DFT results

| Compound | Symmetry | Case | experiment | Method | Remark | net magnetization [Bohr magnetons per atom] |
|---|---|---|---|---|---|---|
| HfCo6Zn5 | Cmmm | (010) surface, 6.1 Å film | - | PBEsol+SOC | - | 0.29 |
| D03 Fe₃Ge | - | - | saturation moment per atom 1.323 μB (saturation magnetisation) | DFT (PBEsol) | - | 1.29 |
| Fe₃B (triiron boride) | Pnma, #62 | (010) surface, 13.0-Å-thick slab | - | hybrid DFT (HSE06) | - | 1.98 |
| CrWN2 | R3m | (11-20) surface, 4.3 Å film | - | DFT (r2SCAN) | not the ground state | 0.90 |
| PtVSe₃Te | Pm, #6 | atomically thin sheet, 2 ML | - | HSE06+D3(BJ) | - | 0.17 |
| Pt4Ni | C2/m | - | - | SOGGA | - | 0.28 |
| (100)-oriented intermetallic Fe₂PdNi₂ surface | P4/mbm, #127 | 10.1-Å-thick slab | - | DFT (r2SCAN) | - | 1.60 |
| intermetallic Co₂Ni₇ | - | (11-20) thin film, thickness ≈ 8 Å, indexed as {211} in the underlying cubic cell, Al substituted for the outermost Ni | - | DFT (r2SCAN) | - | 0.79 |
| CuCl₄ (copper chloride) | C2/m, #12 | - | - | HSE06+D3(BJ) | - | 0.20 |
| Hf₂VSnSe₈ (hafnium vanadium tin selenide) | P2/m, #10 | - | - | HSE06+D3(BJ) | not the ground state | 0.08 |
| Mg₂ZnNiO₄ (magnesium zinc nickel oxide) | Pm, #6 | - | - | DFT (r2SCAN) | - | 0.25 |
| PdCuBr6 | C2/m | sheet, 1 layer | - | DFT (LDA) | - | 0.00 |
| (10-11)-oriented intermetallic CoCu surface | R-3m, #166 | 8.5-Å-thick slab | - | HISS | - | 0.95 |
| (11-20)-oriented intermetallic Co₄PtNi₂ surface | R3m, #160 | 3.8-Å-thick slab | - | DFT (r2SCAN) | - | 1.44 |
| intermetallic HfTi₇Ta₄Fe₄ | C2/m, #12 | - | - | DFT (r2SCAN) | - | 0.13 |
| (101)-oriented intermetallic Co₅CuGa₄ surface | P4/mmm, #123 | 11.1-Å-thick slab | - | hybrid DFT (HSE06) | - | 0.72 |
| Rb2CoO3 | Cmce | (110) surface, 7.8 Å film | - | WC | not the ground state | 0.49 |
| CaNi₂O₅ (calcium nickel oxide) | Pmmn, #59 | (100) surface, 3.6-Å-thick slab | - | DFT (PBEsol) | - | 0.25 |
| BiMnS₂Br | C2/m, #12 | - | - | hybrid DFT (HSE06) | not the ground state | 1.00 |
| (001)-oriented intermetallic NiPt surface | I4₁/amd, #141 | 5.7-Å-thick slab | - | hybrid DFT (HSE06) | - | 0.77 |
| intermetallic Mn₄FePtNi₄ | P4/m, #83 | - | - | hybrid DFT (HSE06) | - | 2.29 |
| (001)-oriented intermetallic Fe₂Co₃Pt₄ surface | C2/m, #12 | 22.5-Å-thick slab | - | EV93 | - | 1.45 |
| (11-20)-oriented intermetallic Rh₂Co₃Ni surface | P3m1, #156 | 5.1-Å-thick slab | - | vdW-DF-cx | - | 1.19 |
| intermetallic CoPt | P4/nmm, #129 | - | CoPt (P4/mmm): saturation moment per atom 1.2 μB (magnetization) | DFT (r2SCAN) | - | 1.15 |